crystal; symmetry; method; remark; highest phonon wavenumber at q = 0 (without LO–TO splitting) [1/cm]; experiment
Ge2 Ti1 W1; P4mm; r²SCAN; without LO-TO splitting; 343; -
Al1 C2 Nb1; R-3m; PET-OMat-S (machine-learned potential); without LO-TO splitting; 714; -
vacancy-ordered double perovskite Cs2TeCl6; -; PBEsol; without LO-TO splitting; 277; highest zone-centre phonon = 289 cm⁻¹ (single crystal, Raman)
Mo1 Ta1; Pm-3m; PET-OMAD-S (machine-learned potential); without LO-TO splitting; 226; -